{"compound": "stishovite (SiO2)", "space_group": "P42/mnm", "system": "(001) surface, 6.7 Å film", "method": "r²SCAN", "remark": "doubtful: it includes the strain energy of another functional's geometry", "surface energy σ [J/m2]": 3.1, "lab value": "SiO2 (amorphous): mean surface energy 0.27 J/m² (surface enthalpy)"}
{"compound": "PdPtCo2Si2", "space_group": "P-4m2, #115", "system": "Au replacing Pd (Au_Pd), 1 in 4", "method": "SCAN", "remark": "doubtful: it includes the strain energy of another functional's geometry", "substitutional energy [eV]": 0.8}
{"compound": "BiSbS3", "space_group": "Cm, #8", "system": "ultrathin sheet, 2 layers", "method": "HSE06@PBE", "calculated minimum vertical band gap [eV]": 1.431}
{"compound": "Ta3Te5S", "system": "sheet", "method": "GGA-PBEsol", "heat of formation [eV atom⁻¹]": -0.4}
{"compound": "GaInAlPSb2", "space_group": "C2221, #20", "method": "GGA-PBEsol", "bulk modulus B0 [GPa]": 57}
{"compound": "As2Se3", "space_group": "P21/c", "system": "sheet, 3 layers", "method": "HSE", "calculated bandgap [eV]": 1.7, "lab value": "bulk As2Se3 (P21/c): band gap 1.8 eV"}
{"compound": "AlGaIn2N4", "space_group": "I-4, #82", "system": "neutral antisite Al on the Ga sublattice (Al_Ga), 32-atom cell, from the pure elements", "method": "LDA", "remark": "doubtful: it includes the strain energy of another functional's geometry", "energy of formation [eV]": -1.8}
{"compound": "RbSbF6", "space_group": "R-3", "system": "(11-20) surface, 15.5 Å film", "method": "r²SCAN", "surface energy σ [J/m2]": 0.1}
{"compound": "Sn2ZrPtS4Se4", "system": "neutral Sn vacancy in a sheet, 36-atom cell", "method": "GGA-PBEsol", "calculated largest gap near EF [eV]": 0.580, "calculated energy gap between occupied and unoccupied states [eV]": 0.580}
{"compound": "WAlGaO6", "space_group": "P-421m, #113", "system": "(100) facet, 9.2 Å film", "method": "GGA-PBE", "calculated bandgap [eV]": 1.4}
{"compound": "AlGaS3", "space_group": "C2/m, #12", "system": "(001) facet, 13.8 Å film", "method": "GGA-PBE", "surface energy σ [J/m2]": 0.6}
{"compound": "NiPdSi2", "space_group": "Pmn21, #31", "method": "GGA-PBEsol", "heat of formation [eV atom⁻¹]": -0.6}
{"compound": "SbSeI", "space_group": "Pnma, #62", "method": "HSE06@PBE", "calculated largest gap near EF [eV]": 1.975, "calculated energy gap between occupied and unoccupied states [eV]": 1.975, "lab value": "band gap 1.7 eV"}
{"compound": "Ga2In2S2TeSe", "space_group": "P31m, #157", "system": "neutral antisite S on the In sublattice (S_In) (next to 1 In, 1 Se and 2 Te), 24-atom cell, from the pure elements", "method": "PBE+D3(BJ)", "energy of formation [eV]": 1.1}
{"compound": "tetragonal MoSi2", "system": "(100) facet, 8.0 Å film", "method": "SevenNet-l3i5 (machine-learned potential)", "surface energy σ [J/m2]": 2.2}
{"compound": "SnCdSb2", "space_group": "P3m1, #156", "method": "GGA-PBEsol", "bulk modulus B0 [GPa]": 41}
{"compound": "Co2MoTi2Si3", "space_group": "Cmcm, #63", "method": "GGA-PBEsol", "remark": "doubtful: it includes the strain energy of another functional's geometry", "energy relative to the composition-weighted average of Ti3Co2Si3 and Mo3Co2Si3 in their Cmcm forms [meV/atom]": -55.98}
{"compound": "Y2PF3", "space_group": "Cmmm, #65", "system": "Si replacing P (Si_P), 1 in 4", "method": "HSE06@PBE", "calculated largest gap near EF [eV]": 1.494, "calculated energy gap between occupied and unoccupied states [eV]": 1.494, "total magnetization of the cell [μB]": 1, "maximum atom-resolved spin moment [μB]": 0.207}
{"compound": "theta-Al2O3", "system": "(100) facet, 17.4 Å film", "method": "PBEsol+D3", "remark": "doubtful: it includes the strain energy of another functional's geometry", "surface energy σ [J/m2]": 1.2, "lab value": "Al2O3 (phase not stated): mean surface energy 0.9 J/m²"}
{"compound": "Ga2TeSe", "system": "sheet", "method": "PBE0@PBE", "remark": "doubtful", "electron affinity [eV]": 3.1}
{"compound": "HfSeTe", "space_group": "P-3m1, #164", "method": "LDA", "atomic volume [Å3/atom]": 26}
{"compound": "GaIn4P5", "space_group": "R3m, #160", "method": "SevenNet-0+D3(BJ) (machine-learned potential)", "modulus of rigidity (Hill average) [GPa]": 26.12, "Young's modulus E in the Hill approximation [GPa]": 69.08, "elastic tensor component C11 [GPa]": 101.0, "elastic tensor component C12 [GPa]": 47.91, "elastic tensor component C13 [GPa]": 44.41, "elastic tensor component C33 [GPa]": 107.4}
{"compound": "In2Cu", "space_group": "C2/m, #12", "system": "(010) facet, 3.5 Å film", "method": "GGA-PBEsol", "calculated bandgap [eV]": 0.0}
{"compound": "γ-Li3BN2", "system": "neutral missing B atom (v_B), 24-atom cell", "method": "GGA-PBEsol", "calculated largest gap near EF [eV]": 1.315, "calculated energy gap between occupied and unoccupied states [eV]": 0.343}
{"compound": "AlInCu2O4", "space_group": "P-6m2, #187", "system": "N replacing O (N_O) (site 4 of 4), 12.5% N", "method": "WC", "total magnetization of the cell [μB]": 1, "maximum atom-resolved spin moment [μB]": 0.494}
{"compound": "Y2CN3Br", "space_group": "Cmmm", "system": "S substituting for N (next to 4 Y), 1 in 12", "method": "GGA-PBE", "calculated largest gap near EF [eV]": 2.079, "calculated energy gap between occupied and unoccupied states [eV]": 0.000}
{"compound": "B20 RhSi", "space_group": "P213", "system": "neutral Rh vacancy, 32-atom cell, Si-rich", "method": "GGA-PBE", "remark": "doubtful", "energy of formation [eV]": 0.2}
{"compound": "MoSSe", "space_group": "P-3m1, #164", "system": "ultrathin sheet, 5 layers", "method": "SCAN", "remark": "doubtful", "E_vac − E_VBM [eV]": 4.8}
{"compound": "Sn2GeSeTe2", "space_group": "P21/m, #11", "system": "(010) facet, 6.5 Å film", "method": "PW91", "electron affinity [eV]": 3.9}
{"compound": "Cs4Sb3AsP2", "space_group": "Cm, #8", "method": "PET-OMat-S (machine-learned potential)", "heat of formation [eV atom⁻¹]": -0.4}
{"compound": "CdSbS2Br", "space_group": "C2/m, #12", "method": "GGA-PBEsol", "cell parameter a [Å]": 12.84, "b-axis length [Å]": 3.923, "unit cell dimension c [Å]": 9.484, "ρ [g/cm^3]": 5.259, "average nearest-neighbor distance ⟨dNN⟩ [Å]": 2.586, "β (conventional cell) [°]": 91.41, "lab value": "a = 12.938 Å (293.15 K, X-ray diffraction, on the paper's own axes)"}
{"compound": "ZnTe", "system": "(10-10) slab, about 11 Å thick, with O for the outermost Te", "method": "GGA-PBEsol", "average nearest-neighbor distance ⟨dNN⟩ [Å]": 2.304, "thickness t measured between outermost atomic centres [Å]": 6.737, "nearest-neighbour separation between a substitutional atom and the host film [Å]": 1.859}